DFT results

compound; symmetry; case; method; computed minimum direct energy gap [eV]; measured
rock-salt BaTe; Fm-3m; +2% biaxial strain in the (110) plane, other dimensions held; GW (G0W0 from PBE); 2.924; -
wurtzite SiC; -; started as wurtzite; HSE06 hybrid DFT; 5.079; SiC (cubic, F-43m): smallest direct gap 6.0 eV (300 K)
fluorite-type BaF2; -; -1% biaxial strain in the (111) plane; WC; 7.015; unstrained BaF2 (Fm-3m): smallest direct gap 11.0 eV (far-UV reflectance)
brucite MgH2O2; -; +1.2% shear strain between [11-20] and [1-100]; PBE0@PBE; 7.261; -
ordered Mg0.5Zn0.5Se; R-3m; -; GLLB-SC; 1.527; -
zinc-blende BP; F-43m; at 3 GPa; HSE06 hybrid DFT; 4.384; BP (F-43m): smallest direct gap 4.25 eV (film, photo- and electroreflectance)
rock-salt MgSe; Fm-3m; -1.5% uniaxial strain along [110]; GW (G0W0 from PBEsol); 3.805; unstrained MgSe (zincblende, F-43m): band gap 4.0 eV
LiF; Fm-3m; +1% uniaxial strain along [001]; HSE06@PBE; 11.35; unstrained LiF (Fm-3m): band gap 13.7 eV (single crystal, direct)